{"formula": "palladium(II) chloride", "sg": "C2/m, monoclinic", "xc": "optB86b-vdW", "mean atomic volume [Å3/atom]": 23.0, "expt.": "PdCl2 (Pnnm): volume 23.33 Å³/atom (diffraction)"}